Static dielectric constant, by material and method

spessartine (Mn3Al2Si3O12)
- calculated, r2SCAN+U, with HSE06's ε∞: 12.6
- experiment: 7.6 (spessartite garnet)

triple perovskite Ba3CoTa2O9
- calculated, r2SCAN+U and HSE06: 28.3
- experiment: 25 (ceramic, microwave frequency)

AsI3 (R-3)
- calculated, PBE+D3(BJ): 19.11
- experiment: 5.4 (D0_5, trigonal, at 375 MHz)
- experiment: 5.38 (291 K, at 375 MHz)

BaNd2ZnO5 (I4/mcm)
- calculated, DFT (LDA): 23.3
- calculated, DFT (PBEsol): 26.2
- calculated, hybrid DFT (HSE06): 26.3
- experiment: 22.6 (ceramic, at 8.9 GHz)

LaF3 (P-3c1)
- calculated, DFT (r2SCAN): 14.9
- experiment: 13 (hexagonal)

Pb2O3 (P21/c)
- calculated, DFT (r2SCAN): 26.04
- experiment: 15 (powder, 300 K, dielectric measurement)

beta-ZnP2
- calculated, DFT (r2SCAN): 10.1
- experiment: 9.1 (along a)
- experiment: 9.3 (along c)
- experiment: 10.1 (along b)

CaCuP2O7 (P21/c)
- calculated, DFT (PBEsol): 8.89
- calculated, hybrid DFT (HSE06): 7.8
- calculated, DFT (PBE): 9.25
- experiment: 7.33 (ceramic, microwave frequency)
- experiment: 9.8 (monoclinic, ceramic, LCR meter)

CaGeO3 perovskite (Pnma)
- calculated, DFT (r2SCAN): 18.07
- calculated, DFT (PBEsol): 19.31
- calculated, r2SCAN+D3(BJ): 17.36
- experiment: 25 (perovskite, approximate, decompressed high-pressure phase, infrared reflectivity)

BaTi2O5 (C2)
- calculated, hybrid DFT (HSE06): 35.3
- calculated, DFT (r2SCAN): 34
- experiment: 163 (ceramic, 213 K, at 1 MHz)
- experiment: 42 (ceramic, at 10 GHz)
- experiment: 200 (ceramic, 293 K, at 1 MHz)

brannerite-type ZnV2O6 (C2/m)
- calculated, r2SCAN+U: 19.6
- calculated, DFT (PBEsol): 22.2
- calculated, DFT (r2SCAN): 18.9
- experiment: 14.6 (polycrystal, microwave dielectric measurement)

trirutile CoTa2O6
- calculated, PBE+U: 35.2
- calculated, DFT (PBE): 38.1
- calculated, r2SCAN+U and HSE06: 30.6
- experiment: 29 (microwave dielectric measurement)

Ag2(NH3)4SO4 (P-421c)
- calculated, r2SCAN and r2SCAN+rVV10: 5.39
- experiment: 6.85 (single crystal, in the basal plane, 293 K)
- experiment: 5.29 (single crystal, along c, 293 K)

SrLa4Ti4O15 (P-3c1)
- calculated, DFT (r2SCAN): 74
- calculated, DFT (PBEsol): 72.4
- experiment: 43.7 (ceramic, microwave frequency, 98.9% dense)
- experiment: 43.8 (at microwave frequency)

normal spinel Mg2TiO4 (Fd-3m)
- calculated, DFT (PBEsol): 9.774
- calculated, DFT (r2SCAN): 9.563
- calculated, DFT (PBE): 10.27
- experiment: 16 (ceramic)
- experiment: 14.51 (spinel, ceramic, at microwave frequency)
- experiment: 14 (ceramic)
- experiment: 14.4 (ceramic, microwave frequency)

VO2(M1) (P21/c)
- calculated, r2SCAN+U, with PBEsol+U's ε∞: 221.9
- experiment: 30 (monoclinic, low-temperature insulating phase, approximate)